[HSEsol] Co2Pd2Ni in I4mm, (110) surface, 3.7 Å film (remark: doubtful: it includes the strain energy of another functional's geometry): surface formation energy = 1.71 J/m^2
[HSE] cubic KCsSiH6 in F-43m: calculated max. energy gap near E_F = 3.249 eV, calculated E_LUMO − E_HOMO = 3.249 eV
[GGA-PBEsol] rhombohedral Zn4HgSTe4 in R3m: compression modulus = 51 GPa
[r²SCAN] tetragonal Zn5Hf4Ca in P4/mmm: N(E) within ~0.2 eV of E_F = 0.345 states/eV per atom
[r²SCAN] Ta3Au in P4/mmm: N(E) within ~0.4 eV of E_F = 0.850 states/eV per atom
[r²SCAN] anatase-type SnO2 in I41/amd, neutral Sn vacancy, 30-atom cell, Sn-rich: E_form = 12.75 eV
[r²SCAN] orthorhombic Ni2W in Immm, neutral vacancy on the Ni sublattice, 27-atom host supercell, Ni-rich regime: E_form = 2.26 eV
[HSE] (11-20)-oriented rhombohedral FeLaO3 surface in R-3c, thickness t = 8.2 Å (remark: doubtful): calculated energy band gap = 0.87 eV
[PBEsol+DMFT] cubic RuMnCrSb in F-43m, neutral vacancy on the Cr sublattice, 32-atom supercell: largest screened d-shell local moment in the paramagnetic phase = 3.813 μB, instantaneous d-shell moment (maximum over sites) = 3.922 μB
[r²SCAN] monoclinic CdAg2SiS3Se in Cm, Sb-on-Se substitution, 1 out of 4: substitution energy = 1.83 eV
[r²SCAN] monoclinic AgLaSrSe3 in C2/m, neutral vacancy on the La sublattice, 36-atom supercell, elemental reference states (remark: doubtful: it includes the strain energy of another functional's geometry): E_form = 7.74 eV
[GAM] rhombohedral CuK2Rb3P2 in R-3m: compression modulus = 17 GPa
[r²SCANh] orthorhombic CuGeO3 in Pmma (remark: not the ground state): calculated max. energy gap near E_F = 2.474 eV, calculated E_LUMO − E_HOMO = 2.474 eV, largest atomic spin magnetic moment = 0.727 μB [expt.: optical gap 3.5 eV (roughly, at an unstated temperature, from the absorption edge)]
[SCAN] (100)-oriented orthorhombic ZnHgMgS3 surface in Imm2, thickness t = 7.9 Å: electron affinity χ = 4.20 eV
[GGA-PBEsol] ScHfZr2 in Pnma, (001) surface, 6.4 Å film: surface formation energy = 1.91 J/m^2
[r²SCAN] (100)-oriented tetragonal Pd2UGe2 surface in I4/mmm, thickness t = 8.2 Å (remark: not the ground state; doubtful: it includes the strain energy of another functional's geometry): surface formation energy = 1.43 J/m^2
[vdW-DF3-opt1] (11-20)-oriented hexagonal ZnCaGe surface in P63/mmc, thickness t = 8.5 Å (remark: doubtful: the gap is so narrow that the bands may be crossed or inverted): calculated minimum direct energy gap = 0.101 eV
[r²SCAN] CsHgBrCl2 in P21/m: formation energy per atom = -1.35 eV atom⁻¹
[r²SCAN] LiBaBiI6 in P312: electron effective mass = 0.69 m_0
[r²SCAN+D3(BJ)-ATM] MgLaSc2Pd4 in R-3m, (11-20) surface, 9.1 Å film: work function φ = 3.55 eV
[DFT-LDA] orthorhombic Zn4BeSe3Te2 in Imm2: electron effective mass = 0.10 m_0
[optB86b-vdW] monoclinic Sb2Te5 in C2/m, sheet, 2-layer-thick film: calculated minimum direct energy gap = 0.690 eV
[r²SCAN] orthorhombic Sn2Ge3SeTe4 in Imm2: volume per atom = 29.2 Å^3/atom
[rMS-RPBEl] tetragonal Sr4SbP2 in I-42d, neutral interstitial Xe atom, 28-atom supercell (remark: doubtful: the cells may differ in a second way, such as a distortion that only some of them made, so their differences needn't come from the stated change): N(E) within ~0.4 eV of E_F = 0.013 states/eV per atom
[GGA-PBEsol] tetragonal InPt6Cr in P4/mmm, Cu-on-Cr substitution, 1 out of 4 (remark: doubtful): cell spin magnetic moment = 6.325 μB
[HSE] Sc5GeS4 in I4/m, (001) surface, 10.4 Å film: work function φ = 2.92 eV
[r²SCAN] monoclinic Ni5CoMnFe5 in Cm: formation energy per atom = -0.05 eV atom⁻¹
[HSE] (100)-oriented monoclinic Ga2Pd6Sc surface in C2/m, thickness t = 7.6 Å: work function φ = 4.69 eV
[r²SCAN] wolframite-type MoNiO4, Ir-on-Ni substitution, 1 out of 4 (remark: not the ground state): lattice parameter a = 4.553 Å, b = 5.661 Å, length of lattice vector c = 4.919 Å, mean distance between the dopant and its 6 nearest neighbours = 2.018 Å, atomic volume change ΔΩ/Ω_0 = 0.738 %
[PET-OMat-S (machine-learned potential)] orthorhombic Hf4Zr2SeS in Amm2: transverse elastic wave velocity in the polycrystal = 2.016 km s⁻¹, Debye temperature Θ_D from the average sound velocity = 249.0 K
[r²SCAN] trigonal Sn4Ge11Si in P3m1, neutral vacancy on the Ge sublattice (site 9 of 11), 48-atom supercell (remark: doubtful: a label or description may not fit the structure that was computed): average outward breathing displacement of the defect's nearest neighbours = -0.582 Å
[HSE] GeSi13 in R3: calculated max. energy gap near E_F = 1.124 eV, calculated E_LUMO − E_HOMO = 1.124 eV